| Compound | Space group | Case | Method | Remark | Result | measured |
|---|---|---|---|---|---|---|
| IrPt4Ni5 | P4/mmm | - | PBEsol | without LO-TO splitting | ω<sub>max</sub>(Γ) 267 1/cm | - |
| ordered Mg<sub>0.25</sub>Zn<sub>0.75</sub>O | C2/m, no. 12 | - | rigid-ion Morse (force field) | - | volume per atom 12.3 Å^3/atom | - |
| ordered SnGe<sub>0.5</sub>Si<sub>1.5</sub>N<sub>4</sub> | Cm, no. 8 | S substituting for N (site 1 of 6), substituted fraction x = 1/16 | WC | - | calculated largest spacing between adjacent energy levels near the Fermi level 0.419 eV; calculated gap between the highest occupied and lowest unoccupied levels 0.000 eV | - |
| corundum-type Ga<sub>2</sub>O<sub>3</sub> | - | - | PBEsol | - | ΔE<sub>f</sub> -1.93 eV atom⁻¹ | Ga2O3 (C2/m): formation enthalpy -1089 kJ/mol (298 K, Kubaschewski thermochemical tables) |
| NbMo2Pt | Ama2 | - | PBEsol | - | volume per atom 15.8 Å^3/atom | - |
| MgY<sub>2</sub>Ga<sub>2</sub> | P4/mbm, no. 127 | neutral Mg vacancy, relative to the pure elements, supercell of 30 atoms | r2SCAN | - | formation energy E<sub>f</sub> 2.09 eV | - |
| TiAl3-type VPd<sub>3</sub> | - | Li substituting for Pd (site 2 of 2), substituted fraction x = 1/24 | PBEsol | - | DOS within ~0.4 eV of E<sub>F</sub> 0.868 states/eV per atom; spin polarization around the Fermi energy 15.07 %; highest spin moment of any atom 0.382 μ_B | - |
| Zr2GaC | R3m | (11-20) surface, 4.9 Å film | HISS | - | calculated band gap E<sub>g</sub> 0.00 eV | - |
| Ba<sub>3</sub>PbSn<sub>2</sub>O<sub>9</sub> | P-3m1, no. 164 | neutral Sn vacancy, relative to the pure elements, supercell of 30 atoms | MACE-MPA-0 (machine-learned potential) | - | formation energy E<sub>f</sub> 9.66 eV | - |
| Sc<sub>4</sub>PdNi<sub>2</sub>Zn | R-3m, no. 166 | - | HSEsol | - | DOS within ~0.2 eV of E<sub>F</sub> 0.587 states/eV per atom | - |
| Y<sub>2</sub>FeGa<sub>6</sub> (111) | Fm-3m, no. 225 | thickness t = 4.9 Å | r2SCAN | - | DOS within ~0.2 eV of E<sub>F</sub> 0.344 states/eV per atom; highest spin moment of any atom 2.605 μ_B | - |
| GaAl2N2As | P1 | - | LDA | - | DOS within ~0.4 eV of E<sub>F</sub> 0.066 states/eV per atom | - |
| Pd3Zn2Al2 | R-3m | (0001) surface, 20.4 Å film | r2SCAN+rVV10 | doubtful: it includes the strain energy of another functional's geometry | surface energy 1.46 J/m2 | - |
| MoGeSi (100) | P4/nmm, no. 129 | thickness t = 5.1 Å | LDA | doubtful: it includes the strain energy of another functional's geometry | surface energy 2.33 J/m2 | - |
| TaNb5Mo6 | C2/m | Mn substituting for Nb (site 3 of 3), 1 in 10 | vdW-DF-C09 | - | DOS within ~0.4 eV of E<sub>F</sub> 0.674 states/eV per atom | - |
| RhSn<sub>4</sub> (110) | I4<sub>1</sub>/acd, no. 142 | thickness t = 4.4 Å | HSE03 | - | work function φ 4.42 eV | - |
| FeInGaSe4 | I-4 | - | PBEsol | - | DOS within ~0.4 eV of E<sub>F</sub> 0.383 states/eV per atom; spin polarization around the Fermi energy -91.28 %; highest spin moment of any atom 3.177 μ_B; mixing energy relative to FeIn<sub>2</sub>Se<sub>4</sub> and FeGa<sub>2</sub>Se<sub>4</sub> in the I-42m structure -0.605 meV atom⁻¹ | - |
| Pd<sub>3</sub>Ag<sub>2</sub>Sb | P2/m, no. 10 | - | PBEsol | - | volume per atom 16.2 Å^3/atom | - |
| VSnO<sub>2</sub> | R-3m, no. 166 | - | HSE06 | doubtful: it includes the strain energy of another functional's geometry | ΔE<sub>f</sub> -1.92 eV atom⁻¹ | - |
| Pt2CuAgBi4 | P2/m | - | SOGGA | - | volume per atom 22.5 Å^3/atom | - |
| Sc<sub>5</sub>Co<sub>2</sub>In<sub>4</sub> | Pbam, no. 55 | - | SevenNet-l3i5 (machine-learned potential) | - | volume per atom 20.0 Å^3/atom | - |
| Ag<sub>2</sub>CrGaF<sub>8</sub> (010) | Cmmm, no. 65 | thickness t = 7.6 Å | r2SCAN | - | surface energy 0.13 J/m2 | - |
| PtSbSe | Pmn21 | (010) surface, 10.3 Å film | r2SCAN | - | work function φ 4.44 eV | - |
| SrLa<sub>5</sub>Ag<sub>6</sub> (100) | Cmmm, no. 65 | thickness t = 8.0 Å | SOGGA | doubtful: it includes the strain energy of another functional's geometry | surface energy 0.87 J/m2 | - |